formula; symmetry; case; functional; remark; result; measured
Nb5Ge; Cmmm; -; GGA-PBEsol; -; compression modulus 183 GPa; -
CsCl-type InRh; Pm-3m; -; SevenNet-0 (machine-learned potential); -; cell volume per atom 17.0 Å3/atom; volume = 16.32 Å³/atom (diffraction)
Al3CuRu2; P4/mmm; -; BEEF-vdW; -; cell volume per atom 13.6 Å3/atom; -
Hf3CO2; Immm; -; vdW-DF-cx; -; DOS near EF (about ±0.2 eV) 0.297 states/eV per atom; -
ZnMg3S2Te2; R3m; -; HSE06 hybrid DFT; -; heat of formation -1.14 eV atom⁻¹; -
Al5As2Sb3; R3m; -; WC; -; directionally averaged hole effective mass (harmonic mean) 0.200 m_e; -
ZnAuMo; P4mm; -; PET-OMAD-S (machine-learned potential); -; "c44 72.82 GPa; Hill-averaged Poisson ratio 0.361; longitudinal wave velocity of the polycrystalline aggregate 4.330 km s⁻¹; shear sound speed (polycrystalline) 2.021 km s⁻¹; Debye temperature derived from elastic moduli 273.9 K"; -
indium(II) telluride (InTe); R3m; -1.5% (0001) biaxial strain; DFT-LDA; -; calculated lowest direct band-gap energy E_dir 0.441 eV; unstrained InTe (I4/mcm): band gap = 0.22 eV (polycrystal, optical absorption)
Li6KPO6; R-3m; -; GGA-PBEsol; -; static relative permittivity 9.1; -
AlIn5Sb6; R3; -; HSE06 hybrid DFT; -; calculated energy gap 0.57 eV; -
Ba2Sb; I4/mmm; uniaxial strain ε = -1.5% along [110]; optB88-vdW; doubtful; DOS near EF (about ±0.2 eV) 0.619 states/eV per atom; -
SnAu2Ba2; Immm; +3% (100) biaxial strain, out-of-plane dimension fixed; HSE06 hybrid DFT; without LO-TO splitting; highest optical phonon frequency at Γ 90 cm-1; -
WMgSe4; P2/c; -; HSE06 hybrid DFT; -; cell volume per atom 23.6 Å3/atom; -
BeNaAgSiSe4; I-4; -; r2SCAN meta-GGA; doubtful: the cell and its end members may not have kept one structure; ΔH_mix relative to BeAg2SiSe4 (I-4) and BeNa2SiSe4 (I-4) 21.41 meV/atom; -
Al2Zn2Y; I4/mmm; -; MS-PBEl; doubtful: it includes the strain energy of another functional's geometry; heat of formation -0.44 eV atom⁻¹; -
Al2S2Te; I41md; -; GW (G0W0 from HSE06); -; calculated energy gap 4.35 eV; -
GaCaSi; Pmmm; -; r2SCAN meta-GGA; -; "DOS near EF (about ±0.2 eV) 0.312 states/eV per atom; intraband plasma frequency ωp (isotropic average) 4.305 eV; orientationally averaged ρλ figure of merit 19.56 10⁻¹⁶ Ω m²"; -
ScYO4; Cm; +2% (010) biaxial strain; HSE06 hybrid DFT; -; calculated lowest direct band-gap energy E_dir 5.460 eV; -
GaCsH4; F-43m; -; r2SCAN meta-GGA; -; heat of formation -0.27 eV atom⁻¹; -
La2Ge2Te; R-3m; -; HSE06 hybrid DFT; -; cell volume per atom 27.9 Å3/atom; -
Rh2Ta; Cmmm; -; HSE06 hybrid DFT; without LO-TO splitting; highest optical phonon frequency at Γ 246 cm-1; -
Cs2SI4; I4/mmm; -; HSE06 hybrid DFT; -; "density 3.583 g/cm3; mean nearest-neighbor separation 3.071 Å; lattice constant a 8.451 Å; c-axis length 10.45 Å; ⟨dNN⟩ (S site, 4-fold coordination) 2.707 Å"; -
TiHfSe2Te2; P-3m1; -; r2SCAN+rVV10; -; calculated energy gap 0.00 eV; -
GaInSbP; P4/nmm; lattice parameters set to InGaSbAs values; HISS; doubtful; DOS near EF (about ±0.2 eV) 0.319 states/eV per atom; -
Al3Ga2Ta; P-4m2; lattice parameters set to HfGa2Al3 values; HISS; -; DOS near EF (about ±0.2 eV) 0.382 states/eV per atom; -
ReRhCoSi; F-43m; on the lattice of MnRhCoSi; DFT-LDA; -; "DOS near EF (about ±0.2 eV) 1.367 states/eV per atom; mean magnitude of the group velocity on the Fermi surface 2.226 10⁵ m/s; electron spin polarization in an energy window around EF -36.96 %; largest single-site spin moment (m_max) 0.867 Bohr magnetons"; -
CoRh2Hf; P4/mmm; -; GGA-PBEsol; -; heat of formation -0.55 eV atom⁻¹; -
AgKC2; P4/mmm; -2.25% (110) biaxial strain, out-of-plane dimension fixed; HSE06 hybrid DFT; -; "calculated lowest direct band-gap energy E_dir 3.514 eV; strain energy per atom 13.29 meV/atom; mean in-plane normal stress in the tension-positive convention -4.095 GPa"; -
NiPdIrTa; I-4m2; -; HSE06 hybrid DFT; -; lowest zone-center optical phonon frequency (negative if imaginary) 118.1 cm-1; -
Cu2Ni6C; Fm-3m; -; HSEsol; -; DOS near EF (about ±0.2 eV) 0.313 states/eV per atom; -
AlBAs2; R3m; -1% uniaxial strain along [1-100]; GGA-PBEsol; -; calculated energy gap 0.20 eV; -
BiSbGeO5; Cm; uniaxial strain ε = +2.4% along [001]; r2SCAN meta-GGA; -; "lowest zone-center optical phonon frequency (negative if imaginary) 14.77 cm-1; mean high-frequency relative permittivity 4.685; directionally averaged long-wavelength refractive index 2.164"; -